Computed values

With GGA-PBEsol, we obtain for GaAlBP3 (space group P3m1) (+1.5% biaxial strain in the (0001) plane, other dimensions held) an E_strained − E_unstrained of 5.266 meV per atom and a mean in-plane stress (negative in compression) of 3.183 GPa.
With GGA-PBEsol, we obtain for Bi2OS2 (space group Ibam) ([100]–[001] shear strain: +3%) a lowest optical phonon frequency at Γ (imaginary shown as negative) of 25.20 1/cm, a mean electronic dielectric constant ε∞ of 14.94 and a direction-averaged n(0) of 3.866.
With DFT-LDA, we obtain for TaW2N3 (space group R32) a volume of 10.0 Å³ per atom.
With GGA-PBEsol, we obtain for Na4SeS3 (space group P3m1) (remark: doubtful) a static relative permittivity of 8.4.
With DFT-LDA, we obtain for YTi2Al4 (space group I4/mmm) a volume of 17.4 Å³ per atom.
Calculations on CaAlSi (space group Cmcm) with PET-OMat-S (machine-learned potential) yield a volume of 21.0 Å³ per atom.
With r2SCAN+D3(BJ), we obtain for CsNaZn2P2 (space group P4mm) a formation energy of -0.50 eV atom⁻¹.
Calculations on BaCu2GeS4 (space group P3_121) (biaxial ε∥ = +1.6%, (0001) plane) with revPBE0 yield a theoretical lowest direct band-gap energy E_dir of 3.149 eV. As measured, unstrained BaCu2GeS4 (P3121) has a band gap of 2.49 eV (UV-vis diffuse reflectance).
Calculations on AgCu (space group Pm-3m) with HSE yield a volume of 14.9 Å³ per atom.
With DD-RSH-CAM, we obtain for chalcopyrite-type zinc germanium phosphide (biaxial ε∥ = +3.6%, (001) plane) a theoretical lowest direct band-gap energy E_dir of 1.560 eV. In experiments on unstrained ZnGeP2 (chalcopyrite, I-42d), the smallest direct gap is 2.37 eV (298 K).
Calculations on Ca2Nb2O7 (calcium pyroniobate) (space group C2/m) with r²SCAN yield a mean electronic dielectric constant ε∞ of 3.367 and a direction-averaged n(0) of 1.835. Experimentally, Ca2Nb2O7 (P21) has a refractive index of 1.97 (single crystal, least principal value).
With GGA-PBEsol, we obtain for FrK3F4 (space group Cmmm) a static relative permittivity of 9.6.
Calculations on CsAuCdTe2 (space group Cmme) with GGA-PBEsol yield an incompressibility of 17 GPa.
Calculations on MgHg2Pb2S5 (space group Imm2) with r²SCAN yield a volume of 28.7 Å³ per atom.
Calculations on CuScBiCrO6 (space group Cm) with GGA-PBEsol yield a net spin moment of 0.10 μ_B/atom.
With DFT-LDA, we obtain for SnGe2 (space group P-3m1) (biaxial ε∥ = -0.5%, (0001) plane) a volume of 25.2 Å³ per atom.
With mBEEF, we obtain for TaPt2Ag (space group P4/mmm) a formation energy of -0.38 eV atom⁻¹.
Calculations on HfFe5 (space group F-43m) (+1.2% uniaxial strain along [110]) with PET-OMat-S (machine-learned potential) (remark: without LO-TO splitting) yield a maximum zone-center phonon frequency (no LO-TO splitting) of 385 1/cm.
Calculations on Rb2VI3F (space group Immm) with HSE yield a volume of 34.6 Å³ per atom.
Calculations on α-zirconium monosilicide with GGA-PBEsol (remark: without LO-TO splitting) yield a maximum zone-center phonon frequency (no LO-TO splitting) of 404 1/cm.
With GGA-PBEsol, we obtain for Zr2TiSn (space group P4/mmm) an average DOS within approximately ±0.2 eV of the Fermi level of 1.195 states/eV per atom, a ⟨vF⟩ of 2.574 10⁵ m/s, an arithmetic mean of the Voigt and Reuss shear moduli of 32.72 GPa, a Young's modulus (Voigt–Reuss–Hill average) of 89.28 GPa, an elastic tensor component C11 of 112.6 GPa and an elastic tensor component C12 of 100.7 GPa.
With r²SCAN, we obtain for Ba2Sr4ZrO8 (space group I4/mmm) a formation energy of -3.07 eV atom⁻¹.
With GGA-PBEsol, we obtain for MgAgCl3 (space group P-31m) (ε_biax = +2.4% in the (11-20) plane, all other strains zero) a theoretical energy band gap of 3.06 eV.
With v2-sregTM, we obtain for Zr2Fe2Al (space group Immm) (+3% uniaxial strain along [100]) a theoretical energy band gap of 0.00 eV.